[GW (G₀W₀@r2SCAN)] layered perovskite Ca3Ti2O7, start: r²SCAN: calculated band gap Eg = 4.5 eV; vs measured: band gap = 3.94 eV (single crystal, 300 K, optical absorption)
[r2SCAN meta-GGA] K2Y4(CN2)7 (space group C2/m, monoclinic): magnetic moment per atom = 0.0 μ_B/atom
[r2SCAN+U] copper molybdate (space group C2/c, monoclinic), (111) surface plane, on: cation: H2O adsorption energy (ΔE_ads) at a cationic metal or metalloid center = -0.44 eV, NH3 adsorption energy (ΔE_ads) at a cationic metal or metalloid center = -0.80 eV, ΔΔE_ads(H2O − NH3) at a metal/metalloid ion site = 0.36 eV
[r2SCAN+rVV10] thallium(I) trithiocarbonate (space group C2/c, monoclinic), (311) surface plane (remark: perhaps lowered by a distortion): surface formation energy = 0.3 J m⁻²
[r2SCANh] Cs2K3Li3BaCaNi2As4S4 (space group P-1): mean atomic volume = 26 Å³ per atom
[r2SCAN+rVV10] Ca3MgRu2Si2 (space group P4/nmm): mass density = 3.57 g/cc, energy above the convex hull of competing phases = 32 meV/atom, energy of cohesion = 4.46 eV atom⁻¹, density of states at the Fermi energy = 0.61 per eV per atom
[HSE06 hybrid DFT] Al8CO4N4 (space group P3, trigonal): calculated band gap Eg = 4.4 eV
[HSE06 hybrid DFT] BiSbTe3 (space group P2/m, monoclinic): calculated band gap Eg = 0.5 eV
[r2SCAN+U] ZnMnTeO6 (space group P312): E_f(V_O) at the surface = 2.25 eV
[r2SCAN meta-GGA] LuTa4Re3Os2 (space group P4/mmm, tetragonal): mean atomic volume = 17 Å³ per atom
[HSE06 hybrid DFT] Y4C7 (space group P21/c): calculated minimum direct band gap = 1.23 eV, calculated energy gap including spin-orbit interaction = 1.18 eV
[r2SCAN meta-GGA] barium platinate (space group Pnma, orthorhombic): ΔHf = -1.7 eV atom⁻¹